DFT results

Calculations on VWN2 (Pmm2, No. 25) (-1.6% uniaxial strain along [001]) with r2SCAN meta-GGA yield a DOS within ~0.2 eV of E_F of 0.461 states/eV per atom, a ⟨v_F⟩ of 4.069 10⁵ m/s, an E_strain of 4.791 meV/atom and a uniaxial stress σ (positive in tension) of -10.06 GPa.
Calculations on KNi2Se2 (I4/mmm, No. 139) (+2% biaxial strain in the (001) plane) with DFT (PBEsol) yield a DOS within ~0.2 eV of E_F of 1.065 states/eV per atom, an E_strain of 3.267 meV/atom and a mean in-plane normal stress in the tension-positive convention of 1.322 GPa.
With r2SCAN meta-GGA, we obtain for CoCu5 (P4/mmm, No. 123) a DOS within ~0.2 eV of E_F of 0.388 states/eV per atom, a spin polarisation in the vicinity of the Fermi level of -31.78 % and a maximum site-projected spin moment of 1.913 μ_B.
Calculations on Cr4AlSnC2 (P-6m2, No. 187) (+2.4% biaxial strain in the (0001) plane, other dimensions held) with revTPSS (remark: doubtful) yield a DOS within ~0.2 eV of E_F of 0.841 states/eV per atom, a spin polarisation in the vicinity of the Fermi level of 25.32 % and a maximum site-projected spin moment of 1.409 μ_B.
Calculations on HfZr2N3 (P-3m1, No. 164) with optB88-vdW yield a DOS within ~0.2 eV of E_F of 0.318 states/eV per atom.
Calculations on Ba3Al2In2 (Immm, No. 71) with DFT (PBEsol) yield a DOS within ~0.2 eV of E_F of 1.102 states/eV per atom.
With DFT (PBE), we obtain for Ca2HfNbO6 (P4/mmm) a DOS within ~0.2 eV of E_F of 0.241 states/eV per atom.
With DFT (PBE), we obtain for ZrTi2N3 (Immm, No. 71) (-3% uniaxial strain along [010], other dimensions held) a DOS within ~0.2 eV of E_F of 0.406 states/eV per atom, an E_strain of 17.93 meV/atom and a uniaxial stress σ (positive in tension) of -18.76 GPa.
Calculations on Ba2ZnOsO6 (Fm-3m) with r2SCAN meta-GGA yield a DOS within ~0.2 eV of E_F of 0.469 states/eV per atom, a spin polarisation in the vicinity of the Fermi level of 100 % and a maximum site-projected spin moment of 1.389 μ_B.
With DFT (PBE), we obtain for Ba2BiTaO6 (P4/mmm, No. 123) a DOS within ~0.2 eV of E_F of 0.092 states/eV per atom.
With r2SCAN meta-GGA, we obtain for Ta2Nb3N5 (P-6m2) (remark: doubtful) a DOS within ~0.2 eV of E_F of 0.042 states/eV per atom.
Calculations on ThZn4C4 (I4/m, No. 87) (on the lattice of ThAl4C4) with r2SCAN meta-GGA yield a DOS within ~0.2 eV of E_F of 0.711 states/eV per atom, a C11 of 184.8 GPa, a C12 of 142.3 GPa, a C13 of 132.1 GPa, a C33 of 261.4 GPa and a C44 of 8.80 GPa.
Calculations on tungsten carbide (R3m, No. 160) (-3.6% biaxial strain in the (0001) plane, other dimensions held) with DFT-LDA yield a DOS within ~0.2 eV of E_F of 0.365 states/eV per atom, a ⟨v_F⟩ of 4.863 10⁵ m/s, an E_strain of 82.81 meV/atom and a mean in-plane normal stress in the tension-positive convention of -40.09 GPa.
With DFT (PBE), we obtain for Ga4BiAs2Sb (Pmm2, No. 25) (remark: doubtful) a DOS within ~0.2 eV of E_F of 0.024 states/eV per atom.
With rev-vdW-DF2, we obtain for silicon-II a DOS within ~0.2 eV of E_F of 0.354 states/eV per atom and a ⟨v_F⟩ of 12.49 10⁵ m/s.
Calculations on MoMn5Ir2 (Amm2, No. 38) (-0.8% biaxial strain in the (010) plane) with DFT (PBE) yield a DOS within ~0.2 eV of E_F of 1.147 states/eV per atom.
With rSCAN, we obtain for BiSbSe3 (R3m, No. 160) (at 8 GPa) a DOS within ~0.2 eV of E_F of 0.199 states/eV per atom.
With rVV10, we obtain for Ru2Rh (C2/c, No. 15) (+2.4% uniaxial strain along [001], other dimensions held) a DOS within ~0.2 eV of E_F of 0.934 states/eV per atom.
Calculations on Ni (Im-3m) with DFT (PBEsol) yield a DOS within ~0.2 eV of E_F of 1.815 states/eV per atom, a ⟨v_F⟩ of 2.476 10⁵ m/s, a spin polarisation in the vicinity of the Fermi level of -61.62 %, a maximum site-projected spin moment of 0.551 μ_B and an E − E_fcc of 104.1 meV/atom. Experiment gives Ni (Fm-3m) an ordered moment of 0.6 μB (for Ni, reduced to saturation at 0 K).
With r2SCAN meta-GGA, we obtain for gamma-TiCu (at 6 GPa) a DOS within ~0.2 eV of E_F of 0.559 states/eV per atom and a ⟨v_F⟩ of 4.094 10⁵ m/s.
With DFT (PBE), we obtain for Si4CGe3 (Amm2, No. 38) (+3% uniaxial strain along [100]) a DOS within ~0.2 eV of E_F of 0.129 states/eV per atom.
With DFT (PBE), we obtain for Sr2CuSbO6 (Fm-3m) a DOS within ~0.2 eV of E_F of 0.324 states/eV per atom, a maximum site-projected spin moment of 0.000 μ_B and a spin polarisation in the vicinity of the Fermi level of -67.80 %.
With PBE+D3(BJ), we obtain for bismuth monotelluride (P63/mmc, No. 194) (started as NiAs type) a DOS within ~0.2 eV of E_F of 0.604 states/eV per atom, a polycrystalline shear modulus in the Voigt-Reuss-Hill approximation of 9.19 GPa, an E_Hill of 25.96 GPa, an energy relative to the P-3m1 phase of 153.8 meV/atom and a VRH Poisson's ratio of 0.412.
With r2SCAN meta-GGA, we obtain for TiWCoAl5 (P4/mmm, No. 123) a DOS within ~0.2 eV of E_F of 0.586 states/eV per atom.
Calculations on a sheet of NbWS4 (+1% biaxial strain in its plane) with DFT (PBEsol) yield a DOS within ~0.2 eV of E_F of 0.429 states/eV per atom, an E_strain of 2.804 meV/atom and a mean in-plane stress (σ_xx + σ_yy)/2 (negative in compression) of 1.579 N/m.
Calculations on awaruite (Ni3Fe) (-1.2% biaxial strain in the (001) plane) with AM05 yield a DOS within ~0.2 eV of E_F of 0.726 states/eV per atom, a ⟨v_F⟩ of 3.265 10⁵ m/s, a spin polarisation in the vicinity of the Fermi level of -58.39 % and a maximum site-projected spin moment of 2.742 μ_B. In the lab, unstrained Ni3Fe (Cu3Au type, Pm-3m) shows an ordered moment of 2.97 μB (for Fe, ordered, neutron diffraction).
With revTPSS, we obtain for NbTa3Si4 (Pmmm, No. 47) (at 10 GPa) a DOS within ~0.2 eV of E_F of 0.390 states/eV per atom.
Calculations on W3GeSi5 (Fmm2, No. 42) with WC (remark: doubtful) yield a DOS within ~0.2 eV of E_F of 0.101 states/eV per atom.
Calculations on In2GaAlSb4 (P3m1, No. 156) (-3.6% biaxial strain in the (11-20) plane, other dimensions held) with PBE+D3(BJ) yield a DOS within ~0.2 eV of E_F of 0.022 states/eV per atom, an E_strain of 31.40 meV/atom and a mean in-plane normal stress in the tension-positive convention of -4.594 GPa.
With PBE+D3(BJ), we obtain for TlLiOS (P4/nmm, No. 129) (remark: doubtful) a DOS within ~0.2 eV of E_F of 0.106 states/eV per atom.
Calculations on copper gallium oxide (I4mm, No. 107) (at 16 GPa) with DFT-LDA (remark: doubtful: the average over energy may be far from the value at the Fermi level itself, and can even change the other way) yield a DOS within ~0.2 eV of E_F of 0.234 states/eV per atom.
Calculations on Sr2HfNbO6 (P4/mmm, No. 123) with r2SCAN meta-GGA yield a DOS within ~0.2 eV of E_F of 0.227 states/eV per atom.